DFT results

With GGA-PBEsol, we obtain for 2H-CuGaO2 in P63/mmc, #194 a S-wave velocity of the polycrystalline material of 3.144 km s⁻¹ and a Debye temperature from elastic constants of 473.2 K. With GGA-PBEsol, we obtain for tetragonal B4P2AsSb in P-4m2, #115 a S-wave velocity of the polycrystalline material of 5.212 km s⁻¹ and a Debye temperature from elastic constants of 717.3 K. With SevenNet-l3i5 (machine-learned potential), we obtain for orthorhombic Y2Mn4Sn3Si in Amm2, #38 (remark: not the ground state) a S-wave velocity of the polycrystalline material of 2.091 km s⁻¹ and a Debye temperature from elastic constants of 261.5 K. With GGA-PBEsol, we obtain for YLu5WO12 in P1 a S-wave velocity of the polycrystalline material of 2.782 km s⁻¹ and a Debye temperature from elastic constants of 396.5 K. With GGA-PBEsol, we obtain for monoclinic In2S2Se in Cc, #9 a S-wave velocity of the polycrystalline material of 1.686 km s⁻¹ and a Debye temperature from elastic constants of 186.0 K. Calculations on monoclinic BaSr3CaTe5 in Cm, #8 with MACE-MPA-0 (machine-learned potential) yield a S-wave velocity of the polycrystalline material of 2.140 km s⁻¹ and a Debye temperature from elastic constants of 209.9 K. With PET-MAD-S 1.6 (machine-learned potential), we obtain for Ca2AlSn3Ge4 in Cm (remark: doubtful: it relaxed to a cell whose proportions differ from the given one's by over 8%) a S-wave velocity of the polycrystalline material of 1.510 km s⁻¹ and a Debye temperature from elastic constants of 173.1 K. With GGA-PBEsol, we obtain for YAgZrS4 in Imma a S-wave velocity of the polycrystalline material of 2.357 km s⁻¹ and a Debye temperature from elastic constants of 278.5 K. Calculations on orthorhombic HfTi2Ga in Pmmm, #47 with HSE yield a S-wave velocity of the polycrystalline material of 2.358 km s⁻¹ and a Debye temperature from elastic constants of 302.2 K. With GGA-PBEsol, we obtain for tetragonal Mg2Sc2N2SO in I4/mmm, #139 a S-wave velocity of the polycrystalline material of 5.419 km s⁻¹ and a Debye temperature from elastic constants of 774.5 K. Calculations on monoclinic Ca5AsP7 in Cm, #8 with PET-OMAD-S+D3(BJ) (machine-learned potential) yield a S-wave velocity of the polycrystalline material of 3.781 km s⁻¹ and a Debye temperature from elastic constants of 450.6 K. Calculations on trigonal Sn5PbTe6 in P-31m, #162 with DFT-LDA yield a S-wave velocity of the polycrystalline material of 1.731 km s⁻¹ and a Debye temperature from elastic constants of 182.5 K. With GGA-PBEsol, we obtain for Ge3C in C2/m a S-wave velocity of the polycrystalline material of 3.563 km s⁻¹ and a Debye temperature from elastic constants of 457.4 K. Calculations on monoclinic BaMoO4 in P21/m, #11 with r²SCAN yield a S-wave velocity of the polycrystalline material of 1.754 km s⁻¹ and a Debye temperature from elastic constants of 226.9 K. When BaMoO4 (I41/a) is measured, the Debye temperature is 295 K (calorimetric, relaxation calorimetry at very low temperatures). Calculations on tetragonal Hf8Co2MgAg in I4/mmm, #139 with PET-OMat-S (machine-learned potential) yield a S-wave velocity of the polycrystalline material of 2.037 km s⁻¹ and a Debye temperature from elastic constants of 251.2 K. With PET-MAD-S 1.6 (machine-learned potential), we obtain for monoclinic Na3CuAgAuC6 in Cm, #8 a S-wave velocity of the polycrystalline material of 2.365 km s⁻¹ and a Debye temperature from elastic constants of 301.6 K. With GGA-PBEsol, we obtain for rhombohedral Al2AsP in R3m, #160 a S-wave velocity of the polycrystalline material of 3.722 km s⁻¹ and a Debye temperature from elastic constants of 442.8 K. With GGA-PBEsol, we obtain for tetragonal LaPd5Sn2 in I4/mmm, #139 a S-wave velocity of the polycrystalline material of 1.748 km s⁻¹ and a Debye temperature from elastic constants of 224.6 K. With PET-OMat-S (machine-learned potential), we obtain for cubic Cd4Se3O in P-43m, #215 a S-wave velocity of the polycrystalline material of 1.561 km s⁻¹ and a Debye temperature from elastic constants of 176.9 K. Calculations on orthorhombic Hf3TiIr4 in Imm2, #44 with PET-OMat-S (machine-learned potential) yield a S-wave velocity of the polycrystalline material of 1.661 km s⁻¹ and a Debye temperature from elastic constants of 217.4 K. Calculations on In4GaP5 in R3m with GGA-PBEsol yield a S-wave velocity of the polycrystalline material of 2.721 km s⁻¹ and a Debye temperature from elastic constants of 311.7 K. With PBE0+SOC, we obtain for rhombohedral Ba2SrIn3Sn3H3 in R3, #146 a S-wave velocity of the polycrystalline material of 2.211 km s⁻¹ and a Debye temperature from elastic constants of 245.5 K. Calculations on tetragonal Cr6MnCoSn4 in I4mm, #107 with PET-OMat-S (machine-learned potential) yield a S-wave velocity of the polycrystalline material of 2.241 km s⁻¹ and a Debye temperature from elastic constants of 298.1 K. Calculations on Ti6IrSb in Pm-3 with HISS yield a S-wave velocity of the polycrystalline material of 2.795 km s⁻¹ and a Debye temperature from elastic constants of 368.1 K. With PET-OMat-S (machine-learned potential), we obtain for triclinic InGa3S2Te4 in P1, #1 a S-wave velocity of the polycrystalline material of 1.757 km s⁻¹ and a Debye temperature from elastic constants of 182.9 K. Calculations on tetragonal Y3Fe2Mg in P4/mmm, #123 with r²SCAN (remark: doubtful: it relaxed to a cell whose proportions differ from the given one's by over 8%) yield a S-wave velocity of the polycrystalline material of 2.560 km s⁻¹ and a Debye temperature from elastic constants of 294.7 K. With GGA-PBEsol, we obtain for InAl3Sb2As2 in Amm2 a S-wave velocity of the polycrystalline material of 2.584 km s⁻¹ and a Debye temperature from elastic constants of 285.2 K. Calculations on CdZnHg2Se3Te in Cm with GGA-PBEsol yield a S-wave velocity of the polycrystalline material of 1.506 km s⁻¹ and a Debye temperature from elastic constants of 165.4 K. With GGA-PBEsol, we obtain for monoclinic Mg2CdZnSe3S in Cm, #8 a S-wave velocity of the polycrystalline material of 2.095 km s⁻¹, a Debye temperature from elastic constants of 240.8 K and a harmonic mean of the directional hole effective masses of 0.370 m_e. With r²SCAN, we obtain for monoclinic InGaAl2Sb4 in C2/m, #12 a S-wave velocity of the polycrystalline material of 1.773 km s⁻¹ and a Debye temperature from elastic constants of 203.8 K. With PET-MAD-S 1.6+D3(BJ) (machine-learned potential), we obtain for monoclinic MgZnCd2Te4 in Cm, #8 a S-wave velocity of the polycrystalline material of 1.693 km s⁻¹ and a Debye temperature from elastic constants of 177.5 K. Calculations on monoclinic Ca4Sn2Te3Se3 in C2/m, #12 with PET-OMat-S (machine-learned potential) yield a S-wave velocity of the polycrystalline material of 2.287 km s⁻¹ and a Debye temperature from elastic constants of 242.9 K.